We ran CHGNet 0.3.0+D3(BJ) (machine-learned potential) on t-hafnium oxide (-2% biaxial strain in the (110) plane) and found that its volume is 10.8 Å³/atom. Measurements on unstrained HfO2 (P21/c) find a volume of 11.53 Å³/atom (diffraction).

When CdSn2SSe2 in P3m1 is calculated with GGA-PBEsol, the c44 is 30.93 GPa, the Hill-averaged Poisson ratio is 0.325, the polycrystalline longitudinal sound velocity is 3.934 km s⁻¹, the transverse wave speed c_T in a polycrystalline solid is 2.003 km s⁻¹ and the θ_D from the mean sound velocity is 231.2 K.

When tetragonal ordered AlP₀.₅Sb₀.₅ in P-4m2 is calculated with HSE06@PBE, the computed band gap is 1.23 eV.

When hexagonal LuLaIr₆B₄ in P6/mmm is calculated with PET-OMat-S (machine-learned potential), the volume is 13.7 Å³/atom.

When tetragonal Mn₆AgZnN₂ in P4/mmm is calculated with WC, the net spin moment is 0.97 Bohr magnetons per atom.

When cubic K₂AuScCl₆ in Fm-3m is calculated with r²SCAN, the hole effective mass (harmonic mean over directions) is 0.832 m_e.

We ran LDA on CsMn2P2 in I4/mmm (-1.6% biaxial strain in the (001) plane) and found that its volume is 19.5 Å³/atom. In the lab, unstrained CsMn2P2 (I4/mmm) shows a volume of 23.87 Å³/atom (diffraction).

We ran LDA on monoclinic ordered Ga₀.₅Al₀.₅Sb in C2/m and found that its mean density of states in a window of roughly ±0.2 eV centred on E_F is 0.330 states/eV per atom and its average Fermi velocity is 10.19 10⁵ m/s.

When monoclinic Fe₄PtNi₅ in P2/m (-4.5% biaxial strain in the (100) plane, other dimensions held) is calculated with GGA-PBEsol, the mean density of states in a window of roughly ±0.2 eV centred on E_F is 0.860 states/eV per atom, the spin polarisation in the vicinity of the Fermi level is -36.85 %, the highest spin moment of any atom is 2.502 μB, the elastic strain energy is 89.15 meV atom⁻¹ and the mean in-plane stress σ_∥ (positive = tensile) is -31.13 GPa.

When 1T-SnSe2 in P-3m1 (+2.4% biaxial strain in the (0001) plane, other dimensions held) is calculated with GW (G₀W₀@PBE), the computed E_g^dir is 0.899 eV. Experimentally, unstrained SnSe2 (CdI2 type, P-3m1) has a smallest direct gap of 1.97 eV (single crystal, 77 K, allowed direct transitions, optical absorption edge).

When tetragonal PbSn₄S₅ in I4/mmm (+1% uniaxial strain along [110]) is calculated with GGA-PBEsol, the elastic strain energy is 1.036 meV atom⁻¹ and the uniaxial stress (tension positive) is 1.414 GPa.

When trigonal ordered Ga₀.₃₇₅Al₀.₆₂₅As in P3m1 (-1.2% biaxial strain in the (11-20) plane) is calculated with r²SCAN, the electron effective mass m* is 0.15 m_e.